DFT results

orthorhombic barium strontium zirconium oxide (BaSrZr$_{2}$O$_{6}$) [No. 38] by HSEsol -> calculated E$_{g}$ 4.76 eV
trigonal ruthenium niobium nitride (RuNbN$_{2}$) [No. 156], at 6 GPa by BLYP -> calculated E$_{g}$ 0.00 eV
TaNb4N5 [P-6m2], +1% biaxial strain in the (0001) plane by PW91 -> calculated E$_{g}$ 0.00 eV
orthorhombic lanthanum scandium aluminum oxide (LaScAl$_{2}$O$_{6}$) [No. 44] by PBE0 -> calculated E$_{g}$ 6.25 eV
monoclinic zinc tin oxide (ZnSnO$_{3}$) [No. 12], +3% uniaxial deformation along [001] by HSE06@PBE -> calculated E$_{g}$ 2.82 eV; vs experiment: unstrained ZnSnO3 (R-3): optical gap = 3.7 eV (at an unstated temperature, by optical absorption)
orthorhombic Ge$_{2}$SSe [No. 31] by HSE06@PBE -> calculated E$_{g}$ 1.26 eV; vs experiment: Ge2SSe (alloy, Pnma): band gap = 1.28 eV (optical absorption)
trigonal ZnPbSeTe [No. 156] by PBE0@PBE -> calculated E$_{g}$ 1.82 eV
rhombohedral titanium lead tin oxide (Ti$_{2}$PbSnO$_{6}$) [No. 148] by revPBE -> calculated E$_{g}$ 2.05 eV